Simulation summary

formula	symmetry	system	lab value	theory	remark	result
BaThS2	R-3m	(10-17) surface	-	r²SCAN	-	surface energy 0.75 J m⁻²
cubic ruthenium ditelluride	Pa-3, no. 205	-	band gap = 0.39 eV (single crystal, optical absorption)	HSE06	-	computed direct gap Eg^dir 0.99 eV; computed band gap with SOC 0.68 eV
orthorhombic tin difluoride	Pbcn, no. 60	-	SnF2 (C2/c): density = 4.85 g/cm³ (293 K), cohesive energy = 3.81 eV per atom (heats of formation)	r²SCAN	-	calculated density 3.84 g/cm3; decomposition energy (negative if stable) 20 meV per atom; cohesive energy 4.06 eV/atom
tetragonal LiCu2AsS4	I-4, no. 82	-	-	HSE06	-	computed direct gap Eg^dir 1.91 eV; computed band gap with SOC 1.70 eV; calculated density 3.71 g/cm3; decomposition energy (negative if stable) 17 meV per atom
trigonal Nb10Ge7 (2-1-12) surface	P-31m, no. 162	-	-	r²SCAN	-	surface energy 1.83 J m⁻²
Fe2AlB2	Pbam	-	Fe2AlB2 (Cmmm): shear modulus = 107.7 GPa (298 K, mechanical resonance), Young's modulus = 264.5 GPa (298 K, mechanical resonance)	r²SCAN	-	modulus of rigidity (G) 166 GPa; tensile modulus 407 GPa
orthorhombic Ho2MgGeO6	Pmc21, no. 26	-	-	HSE06	4f levels left out	computed energy band gap 4.35 eV
monoclinic Ca11Al14O32	C2, no. 5	-	-	the study of doping limits (r²SCAN, against HSE06's band edges)	-	upper limit of the Fermi level under n-type doping, measured down from the CBM -0.97 eV; p-type doping limit above the VBM 2.53 eV
rhombohedral BaBeO2	R-3c, no. 167	-	-	r²SCAN	-	formation energy from the elements -2.90 eV/atom
monoclinic LiCu3Ti2O6	C2/m, no. 12	-	-	r²SCAN	-	calculated density 4.88 g/cm3; decomposition energy (negative if stable) -6 meV per atom; cohesive energy 5.47 eV/atom
Ba2TiGeO6	Pm-3m	-	-	r²SCAN+rVV10	-	incompressibility 184 GPa
orthorhombic K6Bi2O	Amm2, no. 38	-	-	r²SCAN+rVV10	-	magnetic moment per atom 0.00 Bohr magnetons per atom
orthorhombic MgAl6GeP8	Pmn21, no. 31	-	-	r²SCAN	-	formation energy from the elements -0.65 eV/atom
triclinic Tl5Cu4Sc10S20 (-123) surface	P-1, no. 2	-	-	r²SCAN+rVV10	-	E_vac − EF 5.05 eV
Li3Ta8Ir8Al3Sn5	Cm	(021) surface	-	r²SCAN	may be polar	surface energy 2.26 J m⁻²
orthorhombic Ti5TaAlSnO (011) surface	Pmn21, no. 31	-	-	r²SCAN	-	surface energy 1.89 J m⁻²
ScHf2Ge4VSe12	C2	(110) surface	-	r²SCAN+rVV10	perhaps lowered by a distortion	surface energy 0.36 J m⁻²
orthorhombic Sr2VO4I	Pbcm, no. 57	-	-	HSE06	-	computed direct gap Eg^dir 4.05 eV; computed band gap with SOC 3.88 eV
tetragonal Ti2FeCo5	P4/mmm, no. 123	-	-	r²SCAN	-	magnetic moment per atom 1.05 Bohr magnetons per atom
cubic Zr4BN3	Pm-3m, no. 221	-	-	r²SCAN	-	average volume per atom 12.6 A^3/atom
rhombohedral Bi2Te3	R-3m	-	volume = 33.87 Å³/atom (diffraction)	r²SCAN	-	average volume per atom 36.5 A^3/atom
orthorhombic ordered BeTe0.5Se0.5	Pna21, no. 33	Sb_Te	-	r²SCAN+rVV10, against HSE06's band edges	-	acceptor ionization energy ΔEA from the valence band edge 0.89 eV; trap depth of the deepest defect level, relative to the nearest band edge 0.89 eV
monoclinic NaAcCrTcO6	Cm, no. 8	-	-	HSE06	-	magnetic moment per atom 0.10 Bohr magnetons per atom
monoclinic Ba2BiTaO6	-	N_O	-	the study of a defect (r²SCAN, against HSE06's band edges)	-	defect formation energy E_f (EF at midgap, most favorable chemical potentials) 2.45 eV